DFT results

crystal	space group	case	functional	remark	result	expt.
tetragonal MgNi₄P₂	P4₂/mnm	neutral phosphorus antisite on the nickel site, supercell of 28 atoms	v2-sregTM	-	density of states within about 0.4 eV of the Fermi energy 0.527 states/eV per atom	-
Pd2Al	Pnma	Au substituting for Pd (site 2 of 2), 1 in 16	SCAN	doubtful: it includes the strain energy of another functional's geometry	substitution energy E_sub 0.41 eV	-
monoclinic Ba₄Bi₂KO₁₀Rb	C2/m	-	r2SCAN+D4	-	highest zone-center phonon frequency of the computed cell 634.3 1/cm; formation energy referenced to the Immm phases of KBa₂BiO₅ and RbBa₂BiO₅ -0.046 meV atom⁻¹	-
Ba2SrSnTe4	Amm2	-	DFT (LDA)	doubtful: it includes the strain energy of another functional's geometry	formation energy per atom -1.41 eV/atom	-
hexagonal GaHfNi	P-62m	-	DFT (PBEsol)	-	volume per atom 15.0 Å3/atom	-
monoclinic GeO₄Sn	C2/m	(001) surface plane, d_slab = 22.3 Å	HSE12	-	CBM depth below vacuum 5.27 eV	-
hexagonal B₃Ru₂	P6₃/mmc	palladium substituting for ruthenium, 25% Pd doping	hybrid DFT (HSE06)	-	density of states within about 0.4 eV of the Fermi energy 0.207 states/eV per atom	-
orthorhombic MoO₃	-	silver substituting for molybdenum, 12.5% Ag doping	hybrid DFT (HSE06)	doubtful	computed maximum bandgap in the neighbourhood of the Fermi energy 1.062 eV	undoped MoO3 (orthorhombic alpha-MoO3, Pnma): band gap = 3.2 eV
orthorhombic Br₄ClI₃	Imm2	-	rev-vdW-DF2	-	bulk modulus B 12 GPa	-
tetragonal Ag₂GaGeSr	I4mm	(100) surface plane, d_slab = 9.0 Å	PBEsol+D3(BJ)	-	computed band gap 0.00 eV	-
monoclinic Ge₅Si₈Sn	Cm	neutral tin antisite on the germanium site (next to 1 Ge, 1 Si and 2 Sn), 28-atom supercell, referenced to the pure elements	r2SCAN+SOC	doubtful: it includes the strain energy of another functional's geometry	ΔE_f 0.63 eV	-
Pd5Te	C2/m	-	DFT (r2SCAN)	-	computed band gap 0.00 eV	Pd5Te (phase not stated): band gap = 0 eV (a metal, no gap)
Y4SbBi3	P2/c	neutral Y vacancy (next to 4 Bi and 2 Sb), 32-atom cell, from the pure elements	DFT (r2SCAN)	-	ΔE_f 4.63 eV	-
Be2Mg4Te3Se2S	Cm	-	DFT (r2SCAN)	-	formation energy per atom -1.01 eV/atom	-
orthorhombic Ag₂CoF₇Sc	Imma	chlorine substituting for fluorine (next to 1 Sc), 1 out of 28	DFT (r2SCAN)	not the ground state	net spin magnetic moment per cell 12 μB; largest atomic spin magnetic moment 2.693 μB	-
tetragonal NiTi₂W	P4/mmm	-	DFT (r2SCAN)	-	formation energy per atom -0.19 eV/atom	-
Cu4Ni2InSn	Imma	-	DFT (PBEsol)	-	density of states within about 0.4 eV of the Fermi energy 0.437 states/eV per atom; highest zone-center phonon frequency of the computed cell 238.9 1/cm	-
trigonal F₆MgMo	P-31c	vanadium substituting for molybdenum, 1 out of 6	DFT (r2SCAN)	-	lattice constant a 4.960 Å; lattice parameter c 9.400 Å; per-atom volume change ΔV/V_0 -1.230 %	-
tetragonal CaGe₂NiRu	I-4m2	(100) surface plane, d_slab = 6.0 Å	optB86b-vdW	-	WF 4.30 eV	-
orthorhombic GeNi₂SiTa₂	Pmc2₁	-	DFT (PBEsol)	-	density of states within about 0.4 eV of the Fermi energy 0.556 states/eV per atom; shear modulus (VRH average) 93.17 GPa; modulus of elasticity (Hill average) 246.1 GPa; ν (Hill average) 0.321; polycrystalline longitudinal elastic wave velocity v_l 5.444 km s⁻¹; transverse elastic wave velocity in the polycrystal 2.798 km s⁻¹	-
cubic Ca₃MgSr	Pm-3m	-	vdW-DF	-	density of states within about 0.4 eV of the Fermi energy 1.069 states/eV per atom	-
monoclinic As₇PTe₆	Pm	-	r2SCAN+D3(BJ)	doubtful: it includes the strain energy of another functional's geometry	formation energy per atom 0.08 eV/atom	-
MnFe2Ni3	P4/mmm	(101) surface, 9.5 Å film	DFT (PBEsol)	-	magnetic moment per atom 1.55 μ_B/atom	-
monoclinic Cr₃Hf₅N₄Zn₄	Cm	-	DFT (r2SCAN)	doubtful: the cell and its end members may not have kept one structure	formation energy referenced to the P63/mmc phases of Cr₂ZnN and Hf₂ZnN -49.86 meV atom⁻¹	-
hexagonal AlCuMg₁₄	P-6m2	neutral aluminum antisite on the magnesium site (next to 1 Al, 1 Cu and 10 Mg), 48-atom supercell, referenced to the pure elements	DFT (r2SCAN)	-	ΔE_f 0.14 eV	-
tetragonal Ge₃InLa₂Pd₄	P-4m2	neutral palladium vacancy (site 2 of 3), 30-atom supercell, referenced to the pure elements	SevenNet-l3i5 (machine-learned potential)	-	ΔE_f 1.52 eV	-
Pb2HgF6	Immm	(001) surface, 12.2 Å film	HISS+SOC	-	E_vac − E_VBM 7.73 eV	-
tetragonal GaIn₃P₄	I-42m	(100) surface plane, d_slab = 14.4 Å	PET-OMat-S (machine-learned potential)	-	surface energy σ 0.86 J m-2	-
rhombohedral CoIr	R-3m	(10-11) surface plane, d_slab = 4.5 Å	DFT (r2SCAN)	-	WF 5.05 eV	-
Ni2CuAl4	R3m	(11-20) surface, 6.9 Å film	hybrid DFT (HSE06)	doubtful: it includes the strain energy of another functional's geometry	surface energy σ 1.40 J m-2	-
tetragonal IrMgZn₂	I-4m2	cadmium substituting for magnesium, 1 out of 9	DFT (r2SCAN)	-	lattice constant a 3.770 Å; lattice parameter c 8.173 Å; mean dopant–neighbour distance over the 12 closest atoms 2.775 Å; per-atom volume change ΔV/V_0 0.623 %	-
trigonal Hf₃S₄Se₂	P31m	neutral sulfur self-interstitial, 27-atom supercell, referenced to the pure elements	DFT (LDA)	doubtful: it includes the strain energy of another functional's geometry	ΔE_f 0.72 eV	-